{"compound": "orthorhombic Li2SiS3", "space_group": "Cmc21", "method": "HSE", "volume [Å³ per atom]": 20}
{"compound": "rhombohedral Th3P4", "space_group": "R-3m", "method": "GGA-PBEsol", "volume [Å³ per atom]": 24, "experimental value": "Th3P4 (I-43d): volume 22.85 Å³/atom (diffraction)"}
{"compound": "orthorhombic ordered Mg0.5Zn0.5O", "space_group": "Cmmm", "method": "PET-MAD-S 1.6 (machine-learned potential)", "volume [Å³ per atom]": 12}
{"compound": "Ga2TaSbO8", "space_group": "Cmmm", "method": "SevenNet-l3i5 (machine-learned potential)", "volume [Å³ per atom]": 11}
{"compound": "orthorhombic AlRuGa", "space_group": "Pmmm", "method": "r²SCAN", "volume [Å³ per atom]": 17}
{"compound": "tetragonal Hf2TiSiO8", "space_group": "I-4m2", "system": "under 9 GPa pressure", "method": "GGA-PBEsol", "volume [Å³ per atom]": 11}
{"compound": "monoclinic La2HfZn3In6", "space_group": "C2/m", "method": "GGA-PBEsol", "volume [Å³ per atom]": 23}
{"compound": "Y2H2SeS3", "space_group": "Pm", "system": "+0.75% uniaxial strain along [010]", "method": "rVV10", "volume [Å³ per atom]": 22}
{"compound": "monoclinic CaMgAsO4F", "space_group": "C2/c", "method": "HSE", "volume [Å³ per atom]": 12, "experimental value": "volume 12.11 Å³/atom (diffraction)"}
{"compound": "hexagonal Cd3STe2", "space_group": "P63mc", "method": "r²SCAN", "volume [Å³ per atom]": 32}
{"compound": "CsRbHBr", "space_group": "R3m", "method": "r²SCAN", "volume [Å³ per atom]": 38}
{"compound": "orthorhombic SnS2", "space_group": "Pbca", "method": "GGA-PBEsol", "volume [Å³ per atom]": 21}
{"compound": "trigonal Sn4Si3C", "space_group": "P3m1", "system": "under biaxial strain of +2.25% in the (0001) plane", "method": "r²SCAN", "volume [Å³ per atom]": 25}
{"compound": "cubic Ti3Cu", "space_group": "Pm-3n", "method": "BEEF-vdW", "volume [Å³ per atom]": 16, "experimental value": "Ti3Cu (P4/mmm): volume 15.53 Å³/atom (diffraction)"}
{"compound": "CrB-type YGe", "space_group": "Cmcm", "method": "AM05", "volume [Å³ per atom]": 22}
{"compound": "tetragonal Nb2Co", "space_group": "I4/mcm", "system": "under biaxial strain of -3% in the (110) plane", "method": "HSE", "volume [Å³ per atom]": 15}
{"compound": "monoclinic Ga2B2As2PSb", "space_group": "P2", "method": "optPBE-vdW", "volume [Å³ per atom]": 19}
{"compound": "KLi2SbS4", "space_group": "I-42m", "method": "SevenNet-0 (machine-learned potential)", "volume [Å³ per atom]": 25}
{"compound": "hexagonal SrAgAs", "space_group": "P-6m2", "method": "r²SCAN", "volume [Å³ per atom]": 25, "experimental value": "SrAgAs (P63/mmc): volume 24.55 Å³/atom (diffraction)"}
{"compound": "tetragonal AlB2N3", "space_group": "I-4m2", "system": "under biaxial strain of +2.25% in the (110) plane", "method": "r²SCAN", "volume [Å³ per atom]": 7}
{"compound": "gray tin (Sn)", "method": "PBEsol+SOC", "volume [Å³ per atom]": 35, "experimental value": "volume 34.19 Å³/atom (diffraction)"}
{"compound": "tetragonal Sb3Al2N5", "space_group": "I-4m2", "method": "DFT-LDA", "volume [Å³ per atom]": 14}
{"compound": "monoclinic Au2CaSiSe2Te2", "space_group": "C2", "method": "GGA-PBEsol", "remark": "doubtful: the cell's symmetry or starting geometry may have kept it from a lower structure", "volume [Å³ per atom]": 26}
{"compound": "tetragonal BaGa6", "space_group": "P4/mmm", "method": "HSEsol", "volume [Å³ per atom]": 21}
{"compound": "Ti4Cr4CN3", "space_group": "I4mm", "method": "GGA-PBEsol", "volume [Å³ per atom]": 10}
{"compound": "monoclinic Rb2ThBr2I4", "space_group": "C2/m", "method": "r²SCAN", "volume [Å³ per atom]": 45}
{"compound": "rhombohedral Sr2NiGe", "space_group": "R3m", "method": "OFR2", "volume [Å³ per atom]": 31}
{"compound": "hexagonal MoO3", "space_group": "P6322", "method": "LDA+U", "volume [Å³ per atom]": 11, "experimental value": "MoO3 (Pnma): volume 12.69 Å³/atom (diffraction)"}
{"compound": "orthorhombic ordered Ga0.25Al0.75P0.5As0.5", "space_group": "Pmm2", "method": "PET-OMat-S (machine-learned potential)", "volume [Å³ per atom]": 22}
{"compound": "hexagonal Zr2InN", "space_group": "P63/mmc", "system": "under biaxial strain of +1.5% in the (0001) plane", "method": "DFT-LDA", "volume [Å³ per atom]": 17}
{"compound": "tetragonal HfTa2N", "space_group": "P4/nmm", "system": "under 2 GPa pressure", "method": "GGA-PBEsol", "volume [Å³ per atom]": 15}
{"compound": "monoclinic CrAs2", "space_group": "C2/m", "system": "+4.5% strain applied along the [001] axis", "method": "GGA-PBEsol", "volume [Å³ per atom]": 15}